Simulation summary

At the HSE06@PBE level, neutral antisite C on the Si sublattice in ordered Ge0.5Si0.5C (space group R3m) (supercell of 28 atoms) shows a calculated widest gap near the Fermi level of 2.244 eV and a calculated gap between filled and empty levels of 2.244 eV.

At the DFT (LDA) level, a neutral Ba vacancy defect in PbFCl-type BaFCl (supercell of 24 atoms) shows a calculated widest gap near the Fermi level of 5.739 eV and a calculated gap between filled and empty levels of 0.000 eV.

When SrO (Fm-3m) is measured, the band gap is 5.77 eV. At the PBE0@PBE level, B1 SrO shows a calculated widest gap near the Fermi level of 5.755 eV and a calculated gap between filled and empty levels of 5.755 eV.

According to DFT-PBE, a neutral H interstitial in ordered Ge1.5SnSi0.5N4 (space group Pm) (supercell of 28 atoms) has a calculated widest gap near the Fermi level of 1.211 eV and a calculated gap between filled and empty levels of 0.000 eV.

As measured, undoped GaCuSSe (I-42d) has an optical gap of 1.92 eV (absorption). According to DFT-PBE, a neutral Se vacancy defect in GaCuSSe (space group I212121) (supercell of 32 atoms) has a calculated widest gap near the Fermi level of 0.489 eV and a calculated gap between filled and empty levels of 0.489 eV.

According to HSEsol, a neutral O vacancy (next to 1 Mg, 1 Si and 2 Zn) in MgZnSiO4 (space group Imma) (28-atom cell) has a calculated widest gap near the Fermi level of 2.381 eV and a calculated gap between filled and empty levels of 2.381 eV.

According to DFT-HSE06, a neutral La-on-Sr antisite in Sr2LaRuO6 (space group R-3) (30-atom cell) (remark: not the ground state; doubtful) has a calculated widest gap near the Fermi level of 1.139 eV.

At the SCAN level, substitutional K on the Ba site in ZrSrBaGeO6 (space group F-43m) (on 1 of 4 sublattice sites) shows a calculated widest gap near the Fermi level of 4.725 eV and a calculated gap between filled and empty levels of 0.000 eV.

At the PBE0@PBE level, substitutional C on the N site (site 5 of 6) in LaBN2 (space group P-1) (on 1 of 12 sublattice sites) (remark: doubtful) shows a calculated widest gap near the Fermi level of 2.322 eV.

Measurements on undoped AlN (wurtzite, P63mc) find a band gap of 6.2 eV (298 K). According to HSE06@PBE, substitutional In on the Al site in wurtzite AlN (space group P63mc) (on 1 of 18 sublattice sites) has a calculated widest gap near the Fermi level of 4.986 eV and a calculated gap between filled and empty levels of 4.986 eV.

At the DFT (LDA) level, substitutional Bi on the Sn site in ordered Sn0.2Si0.8C (space group P3m1) (on 1 of 4 sublattice sites) shows a calculated widest gap near the Fermi level of 0.697 eV and a calculated gap between filled and empty levels of 0.000 eV.

According to DFT-PBEsol, N substituting for O (site 2 of 3) in GeSi3O8 (space group C2/m) (12.5% N) has a calculated widest gap near the Fermi level of 2.332 eV and a calculated gap between filled and empty levels of 0.321 eV.

According to PBEsol+D3, neutral antisite As on the In sublattice in AlIn2PAs2 (space group Cm) (supercell of 30 atoms) has a calculated widest gap near the Fermi level of 0.597 eV and a calculated gap between filled and empty levels of 0.597 eV.

Measurements on undoped Ba2OTe (P4/nmm) find an optical gap of 3.0 eV (approximate value). At the PBE+D3(BJ) level, a neutral Te vacancy defect in Ba2OTe (space group C2/m) (biaxially strained by +0.75% in the (11-20) plane (ordered-cell indices), supercell of 36 atoms) shows a calculated widest gap near the Fermi level of 1.012 eV and a calculated gap between filled and empty levels of 0.000 eV.

According to HSE03, a neutral Ta vacancy defect in monoclinic TaLaO4 (space group P21/c) (supercell of 24 atoms) has a calculated widest gap near the Fermi level of 2.468 eV, a calculated gap between filled and empty levels of 2.015 eV, a net spin moment of the cell of 1 μB and a largest spin moment on one atom of 0.381 μB.

According to HSE06@PBE, substitutional In on the Al site in ordered Ga0.75Al0.25P0.75As0.25 (space group Amm2) (on 1 of 4 sublattice sites) has a calculated widest gap near the Fermi level of 1.810 eV and a calculated gap between filled and empty levels of 1.810 eV.

At the DFT-r2SCAN level, ordered Ga0.875Al0.125N (space group Cm) shows a calculated widest gap near the Fermi level of 2.640 eV and a calculated gap between filled and empty levels of 2.640 eV.

At the DFT-PBEsol level, substitutional S on the F site in elpasolite YNaCs2F6 (doped with 16.7% sulfur) shows a calculated widest gap near the Fermi level of 3.747 eV and a calculated gap between filled and empty levels of 0.000 eV.

According to rVV10, substitutional C on the N site in Ge3N4 (space group I-43d) (on 1 of 16 sublattice sites) has a calculated widest gap near the Fermi level of 0.929 eV and a calculated gap between filled and empty levels of 0.929 eV.

In the lab, SiO2 (P3121) shows a band gap of 9.0 eV (quartz, approximate). At the DFT-PBEsol level, alpha-quartz SiO2 (space group P3121) shows a calculated widest gap near the Fermi level of 5.591 eV and a calculated gap between filled and empty levels of 5.591 eV.

At the HSE06@PBE level, a neutral Cd-on-Zn antisite (site 2 of 2) in Cd5Zn2SSe6 (space group R3m) (42-atom cell) shows a calculated widest gap near the Fermi level of 1.459 eV and a calculated gap between filled and empty levels of 1.459 eV.

According to DFT-HSE06, substitutional Cr on the Mn site in MnMgO2 (space group C2/m) (on 1 of 8 sublattice sites) (remark: doubtful) has a calculated widest gap near the Fermi level of 1.654 eV.

According to rSCAN, substitutional Mg on the Al site in AlLiS2 (space group R3m) (on 1 of 7 sublattice sites) (remark: doubtful: the moment doesn't fit the electron count, so bands are partly filled on this k-mesh) has a calculated widest gap near the Fermi level of 2.489 eV and a calculated gap between filled and empty levels of 0.000 eV.

According to DFT-HSE06, NaKSe (space group F-43m) has a calculated widest gap near the Fermi level of 2.893 eV and a calculated gap between filled and empty levels of 2.893 eV.

At the DFT-PBEsol level, Al3Ga2InN6 (space group Cm) shows a calculated widest gap near the Fermi level of 1.983 eV and a calculated gap between filled and empty levels of 1.983 eV.

As measured, WMoS2Se2 (alloy, P63/mmc) has an optical gap of 1.74 eV (nanostructure, UV-Vis absorbance). According to DFT-PBE, WMoS2Se2 (space group P3m1) has a calculated widest gap near the Fermi level of 0.743 eV and a calculated gap between filled and empty levels of 0.743 eV.

According to HSE06@PBE, neutral antisite Na on the Li sublattice in ordered Na0.5Li0.5NbO3 (space group R3) (supercell of 40 atoms) has a calculated widest gap near the Fermi level of 4.980 eV and a calculated gap between filled and empty levels of 4.980 eV.

According to PBE+D3(BJ), substitutional O on the N site (site 3 of 4) in Ge2SiN4 (space group P21/m) (on 1 of 16 sublattice sites) has a calculated widest gap near the Fermi level of 1.869 eV and a calculated gap between filled and empty levels of 0.000 eV.

Measurements on Zn2MgO3 (alloy, P63mc) find a band gap of 3.99 eV (film, optical transmission). At the DFT-r2SCAN level, Zn2MgO3 (space group I-4m2) (ε_biaxial = -2.4%, strain plane (001)) shows a calculated widest gap near the Fermi level of 1.942 eV and a calculated gap between filled and empty levels of 1.942 eV.

According to WC, a neutral Sr vacancy defect in GaLaSrO4 (space group Imm2) (35-atom simulation cell, -1.5% equibiaxial strain parallel to (100)) has a calculated widest gap near the Fermi level of 3.517 eV and a calculated gap between filled and empty levels of 0.000 eV.

As measured, BaAg2SnSe4 (I222) has a band gap of 1.42 eV (orthorhombic). At the DFT (LDA) level, BaAg2SnSe4 (space group I222) shows a calculated widest gap near the Fermi level of 0.456 eV and a calculated gap between filled and empty levels of 0.057 eV.

According to DFT-r2SCAN, a neutral O vacancy defect (site 4 of 6) in SnMgO2 (space group Pm) (supercell of 24 atoms) has a calculated widest gap near the Fermi level of 0.335 eV and a calculated gap between filled and empty levels of 0.335 eV.